Compound, Symmetry, System, Theory, Remark, Result, observed
scandium molybdenum silicide Sc2MoSi2, No. 127, "(100)-oriented surface, film thickness 6.7 Å", DFT-HSE06, -, electron work function 3.72 eV, -
Ca2Pd6Sb3, P-62m, -, DFT-r2SCAN, -, ΔH_f -0.68 eV atom⁻¹, -
intermetallic Ru2InSn, No. 123, -, DFT-r2SCAN, -, lattice constant a 3.195 Å; cell length c 6.413 Å, -
rubidium potassium sodium antimonide RbKNaSb, No. 216, -, DFT-PBEsol, -, lowest Γ-point phonon frequency excluding acoustic modes (imaginary reported as negative) 64.55 cm-1, -
mercury zinc sulfide HgZn2S3, No. 4, "(110)-oriented surface, film thickness 3.8 Å", DFT-HSE06, -, E_surf 0.23 J m-2, -
SiS2, Pna21, "(110) surface, 13.9 Å film", DFT (LDA), -, theoretical band-gap energy 1.16 eV, -
hafnium zirconium nickel antimonide Hf3Zr3NiSb2, No. 157, "Ni_Hf (q = 0), 27 atoms/cell", DFT-HSE06, -, electronic DOS in a window of about ±0.4 eV centered on the Fermi energy 0.492 states/eV per atom, -
ScRu2P2, I4/mmm, "neutral Ru vacancy, 25-atom cell, from the pure elements", PET-OMat-S (machine-learned potential), -, energy of formation 1.51 eV, -
ordered Ga0.75Al0.25As, No. 160, "V_Al (q = 0) (site 1 of 2), 48 atoms/cell", DFT-PBEsol, -, theoretical largest E_g near the Fermi energy 0.207 eV; theoretical E_gap (HOMO-LUMO) 0.000 eV, "Ga0.75Al0.25As (alloy, F-43m): band gap 1.81 eV (film, 300 K, direct, reflectivity)"
ScIn2CrS6, R3, -, DFT-r2SCAN, -, lattice constant a 6.422 Å; cell length c 17.28 Å, -
intermetallic IrRh2In4, No. 166, "(10-11)-oriented surface, film thickness 7.7 Å", DFT-PBEsol, -, electronic DOS in a window of about ±0.2 eV centered on the Fermi energy 0.645 states/eV per atom, -
Cl3MoN, No. 2, "V_N (q = 0) (site 2 of 2), 40 atoms per supercell, pure elements as reference", DFT-HSE06, doubtful: it includes the strain energy of another functional's geometry, energy of formation 0.36 eV, -
calcium antimonide CaSb, No. 194, "(10-10)-oriented surface, film thickness 4.1 Å", DFT-HSE06, doubtful: it includes the strain energy of another functional's geometry, E_surf 0.56 J m-2, -
gallium telluride Ga7Te10, No. 155, -, rev-vdW-DF2, doubtful: it includes the strain energy of another functional's geometry, ΔH_f -0.30 eV atom⁻¹, "formation enthalpy -958 kJ/mol (relying on a tabulated enthalpy of Ga₂Te₃, at 298 K, by the electromotive force method)"
bismuth indium selenide Bi3InSe6, No. 8, "Ti_Bi (site 2 of 3), on 1 of 9 sublattice sites", SCAN+rVV10, -, net μ_spin per cell 1 μB; maximum local spin moment 0.845 μB, -
intermetallic CrNi4, No. 87, "(110)-oriented surface, film thickness 11.7 Å", optB88-vdW, -, electronic DOS in a window of about ±0.2 eV centered on the Fermi energy 1.440 states/eV per atom, -
intermetallic PtIn4, No. 125, "(101)-oriented surface, film thickness 6.4 Å", DFT-r2SCAN, -, electron work function 4.19 eV, -
indium gallium aluminum arsenide In4Ga2AlAs7, No. 160, "Al_Ga (q = 0) (site 1 of 2), 56 atoms/cell", DFT-r2SCAN, -, mean radial shift ⟨Δr⟩ of the defect's first neighbours (negative if inward) -0.004 Å; maximum host-atom displacement 0.004 Å, -
intermetallic ScTiIrNi, No. 216, "(110)-oriented surface, film thickness 10.9 Å", rMS-RPBEl, -, electron work function 3.67 eV, -
4H-S2Sn, -, "Pt_Sn, on 1 of 8 sublattice sites", DFT (LDA), -, theoretical largest E_g near the Fermi energy 1.090 eV; theoretical E_gap (HOMO-LUMO) 1.090 eV, "undoped S2Sn (4-layer polytype, P63mc): band gap 2.22 eV (optical absorption)"
intermetallic TaRhNiCu, No. 119, -, SevenNet-l3i5 (machine-learned potential), without LO-TO splitting, highest-frequency Γ mode without LO–TO splitting 203 cm-1, -
SrGe2O5, C2/c, "Rb substituting for Sr, 1 in 4", DFT-r2SCAN, -, net μ_spin per cell 1 μB; maximum local spin moment 0.672 μB, -
AgHg2AlS4, I-42m, -, DFT-r2SCAN, doubtful, hole effective mass (harmonic mean over directions) 1.119 mₑ, -
intermetallic Mg5Rh4Pt, No. 123, -, DFT-r2SCAN, -, lattice constant a 3.101 Å; cell length c 15.45 Å; D_calc 8.139 g/cc; mean nearest-neighbour (NN) spacing 2.676 Å; minimum interatomic distance 2.667 Å, -
TaRuRhGa, I-4m2, "(100) surface, 6.2 Å film", DFT-PBEsol, -, electron work function 4.61 eV, -
NbS6Se2W3, No. 156, "V_W (q = 0) (site 3 of 3), 48 atoms per supercell, pure elements as reference", optB88-vdW, doubtful: it includes the strain energy of another functional's geometry, energy of formation 4.87 eV, -
AgGaP2S2Se4, No. 5, -, HSE06+D3, -, theoretical band-gap energy 1.71 eV, -
lanthanum scandium oxide LaScO3, No. 11, -, DFT-PBEsol, -, theoretical min. direct gap 3.932 eV, LaScO3 (Pnma): band gap 6.0 eV (onset of optical conductivity)
wolframite-type GaNbO4, -, -, SevenNet-l3i5 (machine-learned potential), without LO-TO splitting, highest-frequency Γ mode without LO–TO splitting 775 cm-1, -
Cu2GeSSe2, No. 36, "(100)-oriented surface, film thickness 11.5 Å", HSEsol+SOC, -, theoretical band-gap energy 1.42 eV, -
lithium calcium arsenide LiCaAs, No. 129, -, DFT-r2SCAN, -, m_e* 0.25 mₑ, -
MgZn2HgSTe3, Pm, -, MACE-MPA-0 (machine-learned potential), -, ΔH_f -0.55 eV atom⁻¹, -